First-principles data

| Crystal | Symmetry | Case | Functional | Remark | Result | experiment |
|---|---|---|---|---|---|---|
| InGaO3 | Cm, #8 | +1% [001] uniaxial strain | MACE-MPA-0 (machine-learned potential) | - | volume 12 Å³/atom | unstrained InGaO3 (P63/mmc): volume 11.42 Å³/atom (diffraction) |
| Ni3Cu3Sn2 | Pm, #6 | -3% [100] uniaxial strain | DFT-LDA | - | density of states within about 0.2 eV of the Fermi level 0.447 states/eV per atom; energy relative to the unstrained cell 2.594 meV/atom; uniaxial stress, positive in tension -2.221 GPa | - |
| pyrophanite (MnTiO3) | R-3, #148 | (0001) plane strained biaxially by -4.5% | PET-OMat-S (machine-learned potential) | - | energy relative to the unstrained cell 51.81 meV/atom; mean in-plane stress, positive in tension -16.83 GPa | - |
| KLaRu2O6 | Imm2, #44 | - | hybrid DFT (HSE06) | doubtful: the run may have ended in a false, metastable or unconverged electronic or spin state | calculated band gap 0.0 eV | - |
| arsenolite (As2O3) | Fd-3m, #227 | - | HSE06@PBE | - | calculated band gap 5.4 eV | band gap 4.0 eV (senarmontite type) |
| MgCdZn2O4 | P3m1, #156 | +1% [11-20] uniaxial strain | DFT (PBE) | - | hole mass (harmonic mean over directions) 0.662 m_e; energy relative to the unstrained cell 0.363 meV/atom; uniaxial stress, positive in tension 0.967 GPa | - |
| Ti | Fm-3m | - | GFN1-xTB (tight binding) | - | volume 18 Å³/atom | Ti (P63/mmc): volume 17.64 Å³/atom (diffraction) |
| fluorite CaF2 | - | - | HSE06@PBE | - | calculated band gap 9.5 eV | band gap 12.2 eV |
| CoPd2Ni | P4/mmm, #123 | - | EAM (force field) | - | volume 13 Å³/atom | - |
| α-BiB3O6 | C2 | -2.4% uniaxial strain along [001] | DFT (PBEsol) | - | static permittivity 9 | unstrained BiB3O6 (α, C2): static permittivity 12 (single crystal, 298 K, eps11 component, constant stress, impedance method) |
| edgarbaileyite (Hg6Si2O7) | - | +1.6% [100] uniaxial strain | PBE+D3(BJ) | - | longest distance from Si to its first shell of neighbours 1.659 Å; mean transverse strain -0.721 % | - |
| NaScO2 | I4_1/amd, #141 | - | MACE-MPA-0 (machine-learned potential) | without LO-TO splitting | top optical phonon 452 cm-1 | - |